formula, symmetry, case, method, remark, result, expt.
MgCd2Se3, P3m1, -, PBEsol, without LO-TO splitting, maximum zone-center phonon frequency (no LO-TO splitting) 288 1/cm, -
InGa₂AlSb₄, P-42m, -, PBEsol, "doubtful: differences from other cells or methods may come from unequal k-meshes, smearings or other settings", bulk elastic modulus 49 GPa, -
C₆Al₂Cl₁₀N₂S₄, P-1, at 1 GPa, HSE06+D3(BJ), -, theoretical minimum direct band gap 1.489 eV; hole conductivity effective mass (directional harmonic mean) 3.449 m₀, -
Bi₂Se₃ (bismuth(III) selenide), P31c, (10-10) in-plane biaxial strain of -1%, HSE06, -, theoretical minimum direct band gap 1.234 eV, "unstrained Bi2Se3 (tetradymite type, R-3m): band gap = 0.28 eV"
WO₂ (tungsten dioxide), R3m, -, r2SCAN+D3(BJ), -, Hill shear modulus 68.18 GPa; isotropic Young's modulus in the Voigt–Reuss–Hill (VRH) scheme 171.4 GPa; C11 565.2 GPa; C12 190.8 GPa; C13 13.45 GPa, -
Ag2Bi2ZrO4Se2, I4/mmm, -0.75% biaxial strain in the (001) plane, HSE06, doubtful, extinction coefficient k at 589 nm 0.224, -
ZrTi₅Ga₂O₂, Amm2, -, HSE06, -, N(E) within ~0.2 eV of EF 0.438 states/eV per atom, -
InGa₅B₂P₈, R3m, under uniaxial strain of -1.6% in the [0001] direction, PET-OMAD-S (machine-learned potential), -, volume per atom 18 Å³ per atom, -
Y6ScAlN8, P2/m, -, GW (G0W0@HSE06), -, photon energy at which the absorption coefficient reaches 10 μm⁻¹ 2.049 eV; reflectivity R(λ = 589 nm) 29.42 %; refractive index at 589 nm 3.273; extinction coefficient k at 589 nm 0.538; refractive index at 193 nm 2.593; extinction coefficient k at 193 nm 1.086, -
Pd4Ag3Sn2, C2/m, on the lattice of Pd4Cu3Sn2, HSE06, doubtful, N(E) within ~0.2 eV of EF 0.201 states/eV per atom, -
TiSe (titanium monoselenide), P-6m2, -, PBEsol, -, volume per atom 17 Å³ per atom, TiSe (P63/mmc): volume = 17.06 Å³/atom (diffraction)
Cr₃Co, Pm-3n, -, MEAM (force field), -, bulk elastic modulus 190 GPa, -
Nb (niobium), Pm-3n, -, OFR2, -, theoretical Eg 0.0 eV, "Nb (Im-3m): band gap = 0 eV (a metal, no gap)"
Al₂TeO₆, P-31m, (11-20) in-plane biaxial strain of +1.5%, PBEsol, -, electron effective mass m* 0.29 m₀, -
MnPtCu₂, P4/mmm, at 2.5 GPa, HSE06, -, N(E) within ~0.2 eV of EF 0.163 states/eV per atom; DOS spin polarization near EF -2.40 %; highest spin moment of any atom 4.391 μB, -
Mg8Pt4Pd2ZnIn, P2/m, -, HSE12s, -, theoretical Eg 0.0 eV, -
Ru₂RhAl₃, P4/mmm, -, AM05, -, volume per atom 13 Å³ per atom, -
Li₄SiGeS₆, Cm, "(001) in-plane biaxial strain of +3%, no out-of-plane cell relaxation", HSE06, -, "theoretical minimum direct band gap 2.402 eV; strain energy Es 8.901 meV atom⁻¹; average in-plane normal stress (+ tensile, − compressive) 2.340 GPa", -
ordered Zr₀.₂Ti₀.₈Se₂, P-3m1, at 3 GPa, r2SCAN+rVV10, -, N(E) within ~0.4 eV of EF 0.294 states/eV per atom, -
CdHg₂ZnTe₄, R3m, -, r²SCAN, -, volume per atom 34 Å³ per atom, -
BaCd2P2, P-3m1, +3% biaxial strain in the (11-20) plane, PET-OMAD-S (machine-learned potential), -, volume per atom 26 Å³ per atom, -
Pd₂Ge, I4/mmm, -, r2SCAN-L, -, volume per atom 17 Å³ per atom, -
Ni₂AuIn, P4/mmm, -, PBEsol, -, lowest zone-centre optic mode frequency (negative when imaginary) 101.5 1/cm, -
Mn₂O₃ (manganese sesquioxide), R-3, -, MGGAC, -, net magnetization 0.0 Bohr magnetons per atom, -